Measurements on LiCoPO4 (olivine, orthorhombic, Pnma) find an ordered moment of 3.54 μB (single crystal, for Co, 2 K, single-crystal neutron diffraction) and a saturation moment per atom of 0.5143 μB (along b, pulsed-field magnetization). Within r²SCAN+U, lithium cobalt phosphate [Cc] is found to have a largest atomic magnetic moment of 2.54 μB, a spontaneous magnetization of 0.00 T and a magnetic energy difference ΔE = E<sub>other</sub> − E<sub>FM</sub> (lowest-energy other order) of -1 meV per magnetic atom.
Within r²SCAN+U, Cu3Ti2F14 [P-1] (remark: the magnetic order is undecided) is found to have a largest atomic magnetic moment of 0.75 μB and a spontaneous magnetization of 0.04 T.
EuGaPO<sub>4</sub> [P2<sub>1</sub>/m] was studied in DFT-r2SCAN (remark: the magnetic order is undecided), where its largest atomic magnetic moment equals 6.70 μB, its spontaneous magnetization equals 0.71 T and its magnetic energy difference ΔE = E<sub>other</sub> − E<sub>FM</sub> (lowest-energy other order) equals 0.0 meV per magnetic atom.
Within r²SCAN+U+rVV10, Rb2CuFeCl6 [I4/mmm] (remark: the magnetic order is undecided) is found to have a largest atomic magnetic moment of 3.46 μB, a spontaneous magnetization of 0.15 T and a magnetic energy difference ΔE = E<sub>other</sub> − E<sub>FM</sub> (lowest-energy other order) of 1 meV per magnetic atom.
Ag₂MnWO₆ [Fm3̄m, #225] was studied in DFT-r2SCAN, where its largest atomic magnetic moment equals 2.32 μB, its spontaneous magnetization equals 0.00 T and its magnetic energy difference ΔE = E<sub>other</sub> − E<sub>FM</sub> (lowest-energy other order) equals -50 meV per magnetic atom.
MnPt(CN)<sub>3</sub> [P-1] was studied in DFT-r2SCAN, where its largest atomic magnetic moment equals 4.02 μB, its spontaneous magnetization equals 0.00 T and its magnetic energy difference ΔE = E<sub>other</sub> − E<sub>FM</sub> (lowest-energy other order) equals -19 meV per magnetic atom.
Within DFT-PBE, Rb<sub>2</sub>Gd<sub>3</sub>AsS<sub>4</sub> [R3m] is found to have a largest atomic magnetic moment of 6.89 μB, a spontaneous magnetization of 0.00 T and a magnetic energy difference ΔE = E<sub>other</sub> − E<sub>FM</sub> (lowest-energy other order) of -4 meV per magnetic atom.
Within r²SCAN+U+rVV10, ZnCo<sub>2</sub>MnO<sub>4</sub> [Pmn2<sub>1</sub>] is found to have a largest atomic magnetic moment of 3.98 μB, a spontaneous magnetization of 0.12 T and a magnetic energy difference ΔE = E<sub>other</sub> − E<sub>FM</sub> (lowest-energy other order) of -83 meV per magnetic atom.
As measured, RbMnBr3 (P63/mmc) has an ordered moment of 3.6 μB (CsNiCl3 type, for Mn, extrapolated to 0 K, neutron diffraction). rubidium manganese bromide [P6<sub>3</sub>/mmc] was studied in r²SCAN+U, where its largest atomic magnetic moment equals 4.55 μB, its spontaneous magnetization equals 0.00 T and its magnetic energy difference ΔE = E<sub>other</sub> − E<sub>FM</sub> (lowest-energy other order) equals -22 meV per magnetic atom.
Within DFT-r2SCAN, EuAu [Cmcm] is found to have a largest atomic magnetic moment of 6.88 μB, a spontaneous magnetization of 1.56 T, an absolute DOS spin polarization at E<sub>F</sub> of 27 % and a magnetic energy difference ΔE = E<sub>other</sub> − E<sub>FM</sub> (lowest-energy other order) of 20 meV per magnetic atom.
La5CuCd4 [P4/mmm] was studied in DFT-r2SCAN, where its largest atomic magnetic moment equals 0.17 μB, its spontaneous magnetization equals 0.02 T, its absolute DOS spin polarization at E<sub>F</sub> equals 4 % and its magnetic energy difference ΔE = E<sub>other</sub> − E<sub>FM</sub> (lowest-energy other order) equals 0.0 meV per magnetic atom.
Cs<sub>2</sub>RbMnCl<sub>6</sub> [P-1] was studied in r²SCAN+rVV10 (remark: the magnetic order is undecided), where its largest atomic magnetic moment equals 3.63 μB, its spontaneous magnetization equals 0.15 T and its magnetic energy difference ΔE = E<sub>other</sub> − E<sub>FM</sub> (lowest-energy other order) equals 0.0 meV per magnetic atom.
In the lab, KMnF4 (phase not stated) shows an ordered moment of 2.83 μB (for Mn, 1.5 K, neutron powder diffraction). potassium tetrafluoromanganate(III) [C2/c] was studied in r²SCAN+U (remark: the magnetic order is undecided), where its largest atomic magnetic moment equals 3.26 μB, its spontaneous magnetization equals 0.54 T and its magnetic energy difference ΔE = E<sub>other</sub> − E<sub>FM</sub> (lowest-energy other order) equals 0.0 meV per magnetic atom.
FeICl [I2<sub>1</sub>2<sub>1</sub>2<sub>1</sub>] was studied in r²SCAN+U, where its largest atomic magnetic moment equals 3.49 μB, its spontaneous magnetization equals 0.00 T and its magnetic energy difference ΔE = E<sub>other</sub> − E<sub>FM</sub> (lowest-energy other order) equals -24 meV per magnetic atom.
MnSnF6 [R-3] was studied in r²SCAN+U, where its largest atomic magnetic moment equals 4.28 μB, its spontaneous magnetization equals 0.00 T and its magnetic energy difference ΔE = E<sub>other</sub> − E<sub>FM</sub> (lowest-energy other order) equals -3 meV per magnetic atom.
Ba<sub>3</sub>Cr<sub>2</sub>WO<sub>9</sub> [R-3m] was studied in r²SCAN+U+rVV10, where its largest atomic magnetic moment equals 2.25 μB, its spontaneous magnetization equals 0.00 T and its magnetic energy difference ΔE = E<sub>other</sub> − E<sub>FM</sub> (lowest-energy other order) equals -132.5 meV per magnetic atom.